KYW2O8 (C2/c): theory against experiment

### Volume
| source | value | notes |
|---|---|---|
| r²SCAN | 13.16 Å³/atom | calculated |
| measured | 13.10 Å³/atom | diffraction |

### Density
| source | value | notes |
|---|---|---|
| r²SCAN | 6.56 g/cm³ | calculated |
| measured | 6.565 g/cm³ | single crystal |
| measured | 6.5 g/cm³ | single crystal |
| measured | 6.53 g/cm³ | monoclinic, directly measured |

### Lattice thermal conductivity at 300 K
| source | value | notes |
|---|---|---|
| r²SCAN | 2.6 W/(m K) | calculated |
| measured | 3.3 W/(m K) | thermal conductivity, 295 K |